| compound | space group | case | theory | remark | computed energy gap [eV] | measured |
|---|---|---|---|---|---|---|
| Ag2BiGaSe4 | I-4 | on the lattice of Ag2InGaSe4 | SCAN | - | 1.28 | - |
| cadmium monosulfide (CdS) | C2, no. 5 | - | LDA | - | 0.41 | CdS (phase not stated): band gap 2.4 eV (direct, bulk) |
| Al3CoSi2Y3 | P-62m, no. 189 | - | HSE06 | - | 0.00 | - |
| Bi2CaLi2Sr | P-3m1, no. 164 | on the lattice of Li2SrCaSb2 | PBEsol | doubtful: the gap is so narrow that the bands may be crossed or inverted | 0.12 | - |
| CdZr5 | P4/mmm, no. 123 | - | HSE06 | - | 0.00 | - |
| Ge3Si | P-6m2 | - | HISS+SOC | - | 0.92 | - |
| Ge2MoSi2Ta | Amm2, no. 38 | - | HSE06 | - | 0.00 | - |
| Hg2SSe3Te2 | Cm, no. 8 | +1.5% biaxial strain in the (001) plane | CAM-B3LYP+SOC | - | 3.42 | - |
| CsKLiNaTe2 | Pmm2, no. 25 | - | vdW-DF2 | - | 1.74 | - |
| Ge3O8Si | P2/m, no. 10 | - | HSE06 | - | 4.44 | - |
| Ga6SSe5 | P3m1, no. 156 | at 1.5 GPa | GW (G0W0 from HSE06) | - | 2.11 | - |
| Hf8TeSeS2 | Imm2 | - | r²SCAN+SOC | - | 0.00 | - |
| Cu8SF6 | R-3 | - | B3LYP+SOC | doubtful: it relaxed to a cell whose proportions differ from the given one's by over 8% | 1.90 | - |
| BY | R-3m, no. 166 | - | r2SCAN | - | 0.00 | - |
| chalcopyrite zinc tin antimonide | - | - | HSE06 | - | 0.50 | band gap 0.4 eV |
| F6ScTl | R-3, no. 148 | at 5 GPa | HSE06 | - | 6.18 | - |